According to GGA-PBEsol, a two-dimensional crystal of Mo₃TaSe₅S₃ has a ΔH_f of -0.82 eV per atom.
At the LDA level, a two-dimensional crystal of antimony sulfide (Sb₂S₃) shows a ΔH_f of -0.27 eV per atom.
At the LDA level, Sn₃CSi₁₂ in I4̄m2 shows a ΔH_f of 0.26 eV per atom.
According to GGA-PBEsol, Mo₂WTaP₄ in Pmm2 has a ΔH_f of -0.76 eV per atom.
In the lab, HfSi (Pnma) shows a formation enthalpy of -142 kJ/mol (298 K). At the GGA-PBE level, FeB-type hafnium monosilicide shows a ΔH_f of -0.84 eV per atom.
At the r2SCAN+rVV10 level, a two-dimensional crystal of HfSeTe in P3m1 (1 layer thick) (remark: doubtful: it includes the strain energy of another functional's geometry) shows a ΔH_f of -1.17 eV per atom.
According to GGA-PBEsol, Pt₆Si₂Ge in P6̄ has a ΔH_f of -0.58 eV per atom.
According to PBEsol+D3(BJ), ordered Al₀.₅Ga₀.₅Sb in Pmn2₁ (remark: doubtful: it includes the strain energy of another functional's geometry) has a ΔH_f of -0.02 eV per atom.
At the GGA-PBEsol level, NbPSe in Immm shows a ΔH_f of -0.82 eV per atom.
At the PBEsol+D3(BJ) level, a two-dimensional crystal of tetragonal bismuth chloride oxide (1 layer thick) (remark: doubtful: it includes the strain energy of another functional's geometry) shows a ΔH_f of -1.33 eV per atom.
Experiment gives HfTiO4 (orthorhombic alpha-PbO2 type, disordered, Pbcn) a formation enthalpy of -2034 kJ/mol (powder, 298 K, oxide-melt solution calorimetry with tabulated oxide enthalpies). According to GGA-PBE, ordered Ti₀.₅Hf₀.₅O₂ in Pmn2₁ has a ΔH_f of -3.25 eV per atom.
At the r²SCAN level, Al₂Ga₂SbAs₃ in Pm (remark: doubtful: it includes the strain energy of another functional's geometry) shows a ΔH_f of -0.44 eV per atom.